crystal  space group  case  functional  remark  CBM depth below vacuum [eV]  expt.
MgCdZnO3(11-20) surface  No. 156  film 9.4 angstroms in thickness  r2SCAN  -  4.0  -
Ge3Si(010) surface  No. 44  13.1 Å slab, dangling bonds saturated with H  HSE06@PBE  -  3.5  -
CdO (cadmium oxide)  -  (110) thin film, thickness ≈ 14 Å  HSE06@PBE  -  5.8  -
ZrSn2Se6  -  sheet  r2SCAN  -  5.6  -
wurtzite MgTe  P63mc  (11-20) surface, 6.8 Å film  r²SCAN+rVV10  -  2.8  -
ThSiO4  I41/amd  (110) surface, 5.0 Å film  HSE06  -  2.5  -
InY2AlN4(11-20) surface  No. 156  film 3.6 angstroms in thickness  PBEsol  -  2.3  -
In2GaP2As(010) surface  No. 44  film 8.3 angstroms in thickness  HSE06+D3(BJ)  -  3.8  -
CuPt-ordered Ga2PAs(11-20) surface  -  film 3.9 angstroms in thickness  HSEsol  -  3.5  -
beta-manganese dioxide(001) surface  No. 136  film 5.7 angstroms in thickness  PW91  not the ground state  5.6  MnO2 (β, P42/mnm): electron affinity 5.29 eV (pyrolytic, high vacuum after heat treatment)
ZrO2  P42/nmc  (100) surface, 3.6 Å film  PBEsol  -  2.6  ZrO2 (phase not stated): electron affinity 2.07 eV
Pb2STe(11-20) surface  No. 166  film 8.7 angstroms in thickness  HSE06  -  3.4  -
Hf2SSe3  Pm  sheet, 2 layers  rev-vdW-DF2  -  5.3  -
orthorhombic GeS  Pnma  sheet, 4 layers  PBE  -  3.4  GeS (Pnma): electron affinity 4.11 eV (photoemission ionisation energy minus band gap)
Bi2Sb4Se6Te3  C2/m  sheet, 2 layers  r2SCAN  -  4.7  -
w-boron nitride(11-20) surface  -  film 6.4 angstroms in thickness  PBE  -  2.9  BN (cubic, F-43m): electron affinity -0.3 eV